## NbWO4 (Cmmm), -0.8% uniaxial strain along [100]
PBE results
lattice parameter along the a axis: 6.982 Å
length of lattice vector b: 7.098 Å
cell length c: 2.808 Å
D_calc: 8.133 g/cm^3
mean nearest-neighbor separation: 2.005 Å
d_min(Nb–first shell): 2.047 Å

## Sm4FeNi2Si8 (Pmm2)
PBE results
lattice parameter along the a axis: 4.024 Å
length of lattice vector b: 4.122 Å
cell length c: 16.11 Å

## K5Cl3Br2 (Immm)
PBEsol results
lattice parameter along the a axis: 4.493 Å
length of lattice vector b: 6.387 Å
cell length c: 22.56 Å
D_calc: 2.368 g/cm^3
mean nearest-neighbor separation: 3.144 Å

## 4H-ZnS, biaxially strained by -3% in the (0001) plane
PBE results
lattice parameter along the a axis: 3.733 Å
cell length c: 12.82 Å
D_calc: 4.183 g/cm^3
mean nearest-neighbor separation: 2.320 Å
d_min(Zn–first shell): 2.320 Å
first-shell Zn bond distance (max.): 2.348 Å
experimental value: unstrained ZnS (4H, P63mc): a = 3.82, c = 12.48 Å; unstrained ZnS (hexagonal, P63mc): density = 4.089 g/cm³ (single crystal, 298 K)

## CuAl2 (I4/mmm), biaxially strained by +2.4% in the (001) plane
r²SCAN results
lattice parameter along the a axis: 2.810 Å
cell length c: 11.06 Å
D_calc: 4.468 g/cm^3
mean nearest-neighbor separation: 2.614 Å
d_min(Al–first shell): 2.614 Å
first-shell Al bond distance (max.): 2.915 Å
experimental value: unstrained CuAl2 (θ', I4/mmm): a = 4.04, c = 5.8 Å (metastable precipitate in Al matrix); unstrained CuAl2 (θ, I4/mcm): density = 4.36 g/cm³

## PbSiGe2 (P-4m2), biaxially strained by -1% in the (001) plane
r²SCAN results
lattice parameter along the a axis: 4.113 Å
cell length c: 6.069 Å
D_calc: 6.155 g/cm^3
mean nearest-neighbor separation: 2.503 Å
d_min(Ge–first shell): 2.445 Å
first-shell Ge bond distance (max.): 2.676 Å

## TaNbC2 (P-6), biaxially strained by -1.5% in the (0001) plane
LDA results
lattice parameter along the a axis: 5.151 Å
cell length c: 6.037 Å
D_calc: 10.70 g/cm^3
mean nearest-neighbor separation: 2.140 Å
d_min(Nb–first shell): 2.164 Å
first-shell Nb bond distance (max.): 2.168 Å

## SrPbTi2O6 (Fm-3m), ε_[111] = -0.75%, uniaxial
PBE results
lattice parameter along the a axis: 7.901 Å
D_calc: 6.552 g/cm^3
mean nearest-neighbor separation: 2.137 Å
d_min(O–first shell): 1.975 Å
first-shell O bond distance (max.): 1.975 Å
mean ε_trans: 0.189 %

## ScTaO4 (Cmc21)
r²SCAN results
lattice parameter along the a axis: 3.732 Å
length of lattice vector b: 15.66 Å
cell length c: 5.220 Å
D_calc: 6.312 g/cm^3
mean nearest-neighbor separation: 1.957 Å
d_min(Sc–first shell): 2.076 Å

## Pt2Al3 (P-3m1), pressure: 10 GPa
r²SCAN results
lattice parameter along the a axis: 4.133 Å
cell length c: 5.107 Å
D_calc: 10.35 g/cm^3
mean nearest-neighbor separation: 2.467 Å
d_min(Al–first shell): 2.451 Å
first-shell Al bond distance (max.): 2.994 Å
experimental value: Pt2Al3 (Ni2Al3 type, P-3m1) at ambient pressure: a = 4.207, c = 5.173 Å (powder XRD with LaB6 standard); Pt2Al3 (phase not stated) at ambient pressure: density = 9.862 g/cm³ (phase stable below 1794 K, X-ray)

## InGaSb2 (P3m1)
PBEsol results
lattice parameter along the a axis: 4.454 Å
cell length c: 7.351 Å
D_calc: 5.628 g/cm^3
mean nearest-neighbor separation: 2.698 Å
shortest Ga nearest-neighbor distance: 2.658 Å

## TiTaSi4 (Pmma)
LDA results
lattice parameter along the a axis: 3.551 Å
length of lattice vector b: 3.498 Å
cell length c: 13.62 Å
D_calc: 6.698 g/cm^3
mean nearest-neighbor separation: 2.486 Å

## MoReS2Se2 (P-6m2)
PBE+D3(BJ) results
lattice parameter along the a axis: 3.151 Å
cell length c: 12.52 Å
D_calc: 7.778 g/cm^3
mean nearest-neighbor separation: 2.468 Å
d_min(Mo–first shell): 2.403 Å
first-shell Mo bond distance (max.): 2.403 Å

## MnS (I-4m2), biaxially strained by +2% in the (001) plane
PBE results
lattice parameter along the a axis: 3.996 Å
cell length c: 5.243 Å
D_calc: 3.451 g/cm^3
mean nearest-neighbor separation: 2.389 Å
d_min(S–first shell): 2.389 Å
first-shell S bond distance (max.): 2.389 Å
experimental value: unstrained MnS (Fm-3m): density = 4 g/cm³

## RuO4 (C2/c)
r2SCAN+D3(BJ) results
lattice parameter along the a axis: 9.142 Å
length of lattice vector b: 4.307 Å
cell length c: 8.270 Å
D_calc: 3.768 g/cm^3
β angle of the conventional unit cell: 116.7 deg
experimental value: density = 3.29 g/cm³ (monoclinic, relative density)

## HfTiSi2 (Cmmm)
PBE results
lattice parameter along the a axis: 3.779 Å
length of lattice vector b: 4.517 Å
cell length c: 7.592 Å
D_calc: 7.240 g/cm^3
mean nearest-neighbor separation: 2.644 Å

## HfTiS2Se2, sheet
r²SCAN results
lattice parameter along the a axis: 3.610 Å
length of lattice vector b: 6.238 Å
mean nearest-neighbor separation: 2.502 Å
thickness excluding van der Waals radii: 2.981 Å
d_min(S–first shell): 2.448 Å
first-shell S bond distance (max.): 2.512 Å

## Nb2VN3 (C2/m), +3% biaxial strain in the (001) plane
r²SCAN results
lattice parameter along the a axis: 12.38 Å
length of lattice vector b: 3.006 Å
cell length c: 7.307 Å
D_calc: 7.415 g/cm^3
mean nearest-neighbor separation: 2.124 Å
d_min(Nb–first shell): 2.078 Å

## Mn2Bi2Pb4O13 (Imm2)
PBE+U results
lattice parameter along the a axis: 7.527 Å
length of lattice vector b: 7.653 Å
cell length c: 10.63 Å

## Se (Pmma)
PBEsol results
lattice parameter along the a axis: 7.902 Å
length of lattice vector b: 2.775 Å
cell length c: 3.981 Å
D_calc: 6.008 g/cm^3
mean nearest-neighbor separation: 2.664 Å
d_min(Se–first shell): 2.664 Å
experimental value: Se (phase not stated): density = 4800 kg/m³ (at STP)

## ZrTiPb2 (Pmma), ε_[100] = +2%, uniaxial
LDA results
lattice parameter along the a axis: 8.428 Å
length of lattice vector b: 4.064 Å
cell length c: 5.007 Å
D_calc: 10.72 g/cm^3
mean nearest-neighbor separation: 2.929 Å
d_min(Ti–first shell): 2.929 Å

## Cu2PbPAs (P4mm), pressure: 4 GPa
PBE results
lattice parameter along the a axis: 3.701 Å
cell length c: 7.331 Å
D_calc: 7.279 g/cm^3
mean nearest-neighbor separation: 2.497 Å
d_min(P–first shell): 2.383 Å
first-shell P bond distance (max.): 2.383 Å

## Hf4ZrS10, two-dimensional (2D) nanosheet, +1% in-plane uniaxial strain perpendicular to the shortest lattice vector
LDA results
lattice parameter along the a axis: 3.568 Å
length of lattice vector b: 31.23 Å
mean nearest-neighbor separation: 2.514 Å
thickness excluding van der Waals radii: 2.875 Å
d_min(Zr–first shell): 2.526 Å
first-shell Zr bond distance (max.): 2.540 Å

## Mg4Zn3O7 (R-3m)
r²SCAN results
lattice parameter along the a axis: 2.993 Å
cell length c: 51.33 Å
D_calc: 5.072 g/cm^3
mean nearest-neighbor separation: 2.112 Å

## L12 Fe3Ga
PBEsol results
lattice parameter along the a axis: 3.618 Å
D_calc: 8.319 g/cm^3
mean nearest-neighbor separation: 2.558 Å
experimental value: a = 3.679 Å (diffraction)

## In2AlGaO6 (R3), biaxially strained by -1% in the (0001) plane
PBE results
lattice parameter along the a axis: 5.212 Å
cell length c: 13.90 Å
D_calc: 6.433 g/cm^3
mean nearest-neighbor separation: 1.966 Å
d_min(In–first shell): 2.122 Å
first-shell In bond distance (max.): 2.283 Å

## TiW4 (C2/m), ε_[010] = -0.75%, uniaxial
PBE results
lattice parameter along the a axis: 13.07 Å
length of lattice vector b: 4.454 Å
cell length c: 2.783 Å
D_calc: 16.21 g/cm^3
mean nearest-neighbor separation: 2.723 Å
d_min(Ti–first shell): 2.747 Å

## CdSnS2 (P-6m2)
rev-vdW-DF2 results
lattice parameter along the a axis: 4.130 Å
cell length c: 16.50 Å
D_calc: 4.024 g/cm^3
mean nearest-neighbor separation: 2.559 Å

## Pd4GeSi (P-6), biaxially strained by -1.5% in the (0001) plane
PBEsol results
lattice parameter along the a axis: 6.465 Å
cell length c: 7.098 Å
D_calc: 10.21 g/cm^3
mean nearest-neighbor separation: 2.467 Å
d_min(Si–first shell): 2.424 Å
first-shell Si bond distance (max.): 2.570 Å

## SnMoTe4 (P21/m)
PBE+D3(BJ) results
lattice parameter along the a axis: 6.711 Å
length of lattice vector b: 3.724 Å
cell length c: 13.11 Å
D_calc: 7.481 g/cm^3
mean nearest-neighbor separation: 2.824 Å
β angle of the conventional unit cell: 100.8 deg

## WSSe (P-6m2), +0.8% biaxial strain in the (0001) plane
PBE+D3(BJ) results
lattice parameter along the a axis: 3.239 Å
cell length c: 24.83 Å
D_calc: 8.683 g/cm^3
mean nearest-neighbor separation: 2.467 Å
d_min(Se–first shell): 2.527 Å
first-shell Se bond distance (max.): 2.533 Å

## InGaZnO4 (R3m), biaxially strained by +2% in the (0001) plane
PBE results
lattice parameter along the a axis: 3.428 Å
cell length c: 25.65 Å
D_calc: 5.991 g/cm^3
mean nearest-neighbor separation: 2.017 Å
d_min(In–first shell): 2.234 Å
first-shell In bond distance (max.): 2.243 Å
experimental value: InGaZnO4 (R-3m): density = 6.1 g/cm³ (single crystal, epitaxial film, X-ray reflectivity)